First-principles data

Experimentally, unstrained CoFe (CsCl type (B2), Pm-3m) has a saturation moment per atom of 2.35 μB (atomically ordered). According to PBEsol, CoFe [Pm-3m, cubic] (+3% uniaxial deformation along [111]) has a magnetic moment per atom of 2.2 μB per atom.

According to r2SCAN, K$_{3}$CuFeO$_{4}$ [Cmcm, orthorhombic] has a magnetic moment per atom of 0.4 μB per atom.

According to PBE+U, MnInAlO$_{4}$ [Imma, orthorhombic] has a magnetic moment per atom of 0.0 μB per atom.

Experimentally, Ni (Fm-3m) has a saturation moment per atom of 0.6 μB (fcc). At the WC level, nickel shows a magnetic moment per atom of 0.7 μB per atom.

According to HSE06, a sheet of VNbS$_{4}$ has a magnetic moment per atom of 0.3 μB per atom.

At the WC level, cobalt blue (CoAl$_{2}$O$_{4}$) (remark: not the ground state) shows a magnetic moment per atom of 0.4 μB per atom.

According to LDA, TiVCSn [P3m1, trigonal] (fixed GeVCSn cell) has a magnetic moment per atom of 0.7 μB per atom.

At the PBE level, FeCuHgAl [P4mm] (at 8 GPa) shows a magnetic moment per atom of 0.5 μB per atom.

At the B3LYP level, CuFeC$_{2}$O$_{6}$ [R-3, rhombohedral] (under biaxial strain of -2.25% in the (0001) plane, other dimensions fixed) shows a magnetic moment per atom of 0.5 μB per atom.

At the r2SCAN level, Mn2PI [P-6m2] (remark: not the ground state) shows a magnetic moment per atom of 2.1 μB per atom.

At the PBE+U level, RbVGe$_{3}$O$_{8}$ [Cm, monoclinic] shows a magnetic moment per atom of 0.0 μB per atom.

In the lab, BaRuO3 (3C cubic perovskite, Pm-3m) at ambient pressure shows a saturation moment per atom of 0.16 μB. At the r2SCAN level, cubic perovskite barium ruthenate [Pm-3m, cubic] (at p = 2 GPa) (remark: doubtful) shows a magnetic moment per atom of 0.5 μB per atom.

According to PBE, ErAs [F-43m] has a magnetic moment per atom of 1.5 μB per atom.

At the LDA level, CrFe3Ge8 [C222] shows a magnetic moment per atom of 0.3 μB per atom.

According to PBE+U, GdPdPb [P6$_{3}$/mmc, hexagonal] has a magnetic moment per atom of 2.4 μB per atom.

At the PBEsol level, Sc$_{2}$Fe$_{17}$C$_{3}$ [R-3m, rhombohedral] shows a magnetic moment per atom of 1.3 μB per atom.

At the vdW-DF-cx level, ScBiFe$_{2}$O$_{6}$ [R3, rhombohedral] (spin-polarized, FM) shows a magnetic moment per atom of 0.6 μB per atom.

According to PBE+D3(BJ), trigonal NbReSe$_8$W$_2$ [P3m1] (sheared by +4.5% between the [11-20] and [1-100] axes) has a magnetic moment per atom of 0.0 μB per atom.

Experiment gives Fe0.5Ni0.5 (alloy, Fm-3m) a saturation moment per atom of 1.56 μB (single crystal, 300 K, disordered, volume magnetization). According to PBE, NiFe [P2/m, monoclinic] has a magnetic moment per atom of 1.6 μB per atom.

In the lab, unstrained LaCrGe3 (hexagonal, P63/mmc) shows a saturation moment per atom of 0.24 μB (magnetization). According to LDA, LaCrGe$_{3}$ [P6$_{3}$/mmc, hexagonal] ((0001) plane strained biaxially by -1%) has a magnetic moment per atom of 0.2 μB per atom.

According to r2SCAN, BaFe$_{2}$PbO$_{6}$ [P4/mmm, tetragonal] ((001) plane strained biaxially by -0.8%) has a magnetic moment per atom of 0.8 μB per atom.

According to PBEsol, Fe$_{9}$PtNi$_{2}$ [P4/mmm, tetragonal] has a magnetic moment per atom of 2.1 μB per atom.

At the PBE+U level, iron(II) selenate [Cmcm, orthorhombic] shows a magnetic moment per atom of 0.0 μB per atom.

According to PBE, MnFeCo$_{2}$Ni$_{4}$ [C2/m, monoclinic] (-3.6% uniaxial deformation along [001]) has a magnetic moment per atom of 1.3 μB per atom.

According to PBE+U, Tl$_{5}$VF$_{8}$ [R-3m, rhombohedral] has a magnetic moment per atom of 0.1 μB per atom.

At the LDA level, V$_{3}$CrO$_{8}$ [Immm, orthorhombic] shows a magnetic moment per atom of 0.4 μB per atom.

As measured, LiCoPO4 (Pnma) has a saturation moment per atom of 0.5143 μB (olivine, orthorhombic, along b, pulsed-field magnetization). At the r2SCAN level, LiCoPO4 [Pnma] shows a magnetic moment per atom of 0.0 μB per atom.

At the LAK level, Fe$_{5}$CdO$_{8}$ [F-43m, cubic] shows a magnetic moment per atom of 1.0 μB per atom.

According to AM05, MnCoTe$_{2}$S$_{2}$ [Pm, monoclinic] has a magnetic moment per atom of 0.3 μB per atom.

At the PBE+U level, manganese(II) selenide [Fm-3m, cubic] (fixed MnS cell) shows a magnetic moment per atom of 2.4 μB per atom.

At the r2SCAN level, lead cobalt tungstate [C2/m, monoclinic] shows a magnetic moment per atom of 0.0 μB per atom.

At the LAK level, HfVSe$_{4}$ [Pc, monoclinic] shows a magnetic moment per atom of 0.2 μB per atom.